| formula | space group | case | expt. | method | result |
|---|---|---|---|---|---|
| CoMnO4 | P2/m | - | - | r²SCAN+U+rVV10 | effective mass of holes within the layers 2.6 m_e; mh* (DOS) 6.6 m_e; effective density of states for holes at T = 300 K 4.2e+20 cm⁻³; energy offset ΔE to the next same-spin valence band 0.18 eV; ΔE to VB top of opposite spin 0.13 eV |
| tetragonal CaTiO₃ perovskite | - | - | CaTiO3 (Pnma): field gradient asymmetry = 0.75 (for Ca, by solid-state nuclear magnetic resonance, on a powder), quadrupole coupling = 2.09 MHz (for Ca, for ⁴³Ca, by solid-state nuclear magnetic resonance, on a powder) | r2SCAN meta-GGA | Vzz(Ca) -3.51 ×10²¹ V/m²; electric field gradient asymmetry η at the calcium nucleus 0.00; Ca NQCC (absolute value) 3.46 MHz; highest NQR transition frequency for Ca 0.742 MHz; Vzz(Ti) 0.30 ×10²¹ V/m²; electric field gradient asymmetry η at the titanium nucleus 0.00 |
| Ru₄Al₃Si | R-3m | - | - | r2SCAN meta-GGA | ρλ along the worst axis 8.28 ×10⁻¹⁶ Ω m² |
| Fe6CoRh5 | Immm | - | - | r2SCAN meta-GGA | electronic DOS at the Fermi energy 0.79 per eV per atom |
| Mn₂Co₂RhIrAl₂ | P-4m2 | - | - | r2SCAN meta-GGA | interband contribution to ε2 at 0.5 eV 63; interband contribution to ε2 at 0.75 eV 33; interband contribution to ε2 at 1 eV 19; interband contribution to ε2 at 1.25 eV 21; interband contribution to ε2 at 1.5 eV 18; interband contribution to ε2 at 2 eV 18 |
| AcFeCoB₂ | I-4m2 | - | - | r2SCAN meta-GGA | electronic DOS at the Fermi energy 0.39 per eV per atom |
| Ti4AuInC2 | P-6m2 | - | - | r2SCAN meta-GGA | elastic modulus c11 287 GPa; elastic modulus c12 89.4 GPa; elastic modulus c13 83.4 GPa; elastic modulus c33 280 GPa; elastic modulus c44 61.3 GPa |
| MgZr6Zn23 | Fm-3m | - | - | r2SCAN meta-GGA | average Bader volume of Mg 6.2 Å3; average Bader volume of Zr 15.5 Å3; average Bader volume of Zn 16.3 Å3 |
| Ca₂NiCoO₆ | I4/m | - | - | r²SCAN+U | Co–O nearest-neighbor distance 1.83 Å; Ni–O nearest-neighbor distance 1.89 Å; Ca–O nearest-neighbor distance 2.36 Å |
| monoclinic Ga₂S₃ | Cc | - | optical gap = 3.44 eV (α, monoclinic), band gap = 3.2 eV | GW (G₀W₀@r²SCAN) | theoretical minimum direct band gap 3.37 eV; Z(VBM) 0.77; quasiparticle weight at the conduction band minimum 0.80; theoretical energy gap including spin-orbit interaction 3.37 eV; theoretical lowest direct bandgap including spin-orbit interaction 3.37 eV |
| Mg₃CoBr₈ | R-3m | - | - | r²SCAN+U+rVV10 | average Bader volume of Mg 5.8 Å3; average Bader volume of Co 11.6 Å3; average Bader volume of Br 35.4 Å3 |
| TlPbPO₄ | P2₁/m | - | - | r²SCAN+rVV10 | electron effective mass m* 0.53 m_e |
| V₂RhPd₆ | C2/m | - | - | r2SCAN meta-GGA | shear modulus G 81.3 GPa; Young's modulus E 213 GPa; Poisson ratio 0.31; ρ 10.8 g/cm^3; K 185 GPa; universal anisotropy index A^U 0.77 |
| C₇H₁₃Cl₂N₃O₂ | P2₁ | - | - | r²SCAN+rVV10 | energy separation between the two highest valence bands 0.00 eV |
| Hf₃NbV₈ | R3m | - | - | r2SCAN meta-GGA | plasma energy ħω_p 2.51 eV; √⟨v_F²⟩ 1.53 ×10⁵ m/s; ρ0λ product 13.6 ×10⁻¹⁶ Ω m²; ωp,min 2.02 eV; Drude plasma energy (maximum over directions) 2.73 eV; ρ0λ along the best axis 12.0 ×10⁻¹⁶ Ω m² |
| Ca₂Mg₃Ir₂ | C2/m | Ir-193 Mossbauer data | - | r2SCAN meta-GGA | Ir isomer shift δ (vs. Ir metal) 1.30 mm/s |
| Ti₆CuAl | P-6m2 | - | - | r2SCAN meta-GGA | electronic DOS at the Fermi energy 0.73 per eV per atom |
| La₇Ta₃W₄O₃₀ | P-1 | - | - | r2SCAN meta-GGA | hydrostatic pressure coefficient of the energy gap 9.9 meV/GPa; theoretical volume deformation potential of the band gap aV -1.22 eV; K 123 GPa |
| Sr₃Mo₂N₆ | Imm2 | - | - | HSE06 hybrid DFT | theoretical minimum direct band gap 2.29 eV; theoretical energy gap including spin-orbit interaction 2.00 eV |
| Sr₂Ag₃GaSn₄ | P-4m2 | - | - | r2SCAN meta-GGA | Ga NQCC (absolute value) 16.5 MHz; highest NQR transition frequency for Ga 8.26 MHz |
| FeNiRh | Imm2 | - | - | r2SCAN meta-GGA | Fe 3d orbital occupancy per atom 6.5; mean energy of the filled iron 3d states measured from the Fermi level -3.70 eV; Ni 3d orbital occupancy per atom 8.7; mean energy of the filled nickel 3d states measured from the Fermi level -2.48 eV; Rh 4d orbital occupancy per atom 8.4; mean energy of the filled rhodium 4d states measured from the Fermi level -2.89 eV |
| Ba₂ZnIn₇ | P-4m2 | - | - | r2SCAN meta-GGA | ρλ along the worst axis 46.5 ×10⁻¹⁶ Ω m² |
| HfNb₂Mn | Immm | - | - | r2SCAN meta-GGA | magnetic moment 0.0 μB/atom |
| AlPuF₆ | Fm-3m | - | - | r²SCAN+U | average Bader charge of Al 2.65 e; average Bader charge of Pu 2.40 e; average Bader charge of F -0.84 e |